When monoclinic InGaScAlSe6 (Cm, No. 8) is calculated with SevenNet-0 (machine-learned potential), the mean atomic volume is 24.0 Å³ per atom.

When Ga4AsSb3 (Cm) (at 2 GPa) is calculated with DFT-LDA, the mean atomic volume is 25.9 Å³ per atom.

When orthorhombic ZrGeTe4 (Cmc21, No. 36) (uniaxial strain ∥ [001]: -1.2%) is calculated with PET-MAD-S 1.6+D3(BJ) (machine-learned potential), the mean atomic volume is 29.4 Å³ per atom. In the lab, unstrained ZrGeTe4 (Cmc21) shows a volume of 29.04 Å³/atom (150 K, diffraction).

When rhombohedral ordered Sn0.375Si0.625 (R3m, No. 160) is calculated with PET-OMat-S (machine-learned potential), the mean atomic volume is 25.9 Å³ per atom.

When 1T-PtSe2 is calculated with DFT-LDA, the mean atomic volume is 19.1 Å³ per atom. In experiments on it, the volume is 20.18 Å³/atom (diffraction).

When MgCdO2 (P3m1) is calculated with r²SCAN, the mean atomic volume is 14.0 Å³ per atom.

We ran GGA-PBE on CdZn2O3 (Cmc21) (-1% biaxial strain in the (001) plane) and found that its mean atomic volume is 13.7 Å³ per atom.

We ran PET-OMat-S (machine-learned potential) on hexagonal Ru3Ni (P-6m2, No. 187) (under biaxial strain of +3% in the (0001) plane) and found that its mean atomic volume is 13.7 Å³ per atom.

We ran GGA-PBE on rhombohedral LaY2ScO6 (R3, No. 146) (uniaxial strain ∥ [11-20]: -1%) and found that its mean atomic volume is 14.4 Å³ per atom.

When hexagonal ZrN (P63/mmc, No. 194) (under biaxial strain of -3% in the (0001) plane) is calculated with PET-MAD-S 1.6 (machine-learned potential), the mean atomic volume is 11.4 Å³ per atom. Experiment gives unstrained ZrN (Fm-3m) a volume of 11.99 Å³/atom (diffraction).

When rhombohedral TiTaNb2Co8 (R3m, No. 160) (under biaxial strain of -3% in the (0001) plane) is calculated with MACE-MPA-0 (machine-learned potential), the mean atomic volume is 12.3 Å³ per atom.

When rhombohedral GaSb (R-3m, No. 166) is calculated with CHGNet 0.3.0 (machine-learned potential), the mean atomic volume is 30.2 Å³ per atom.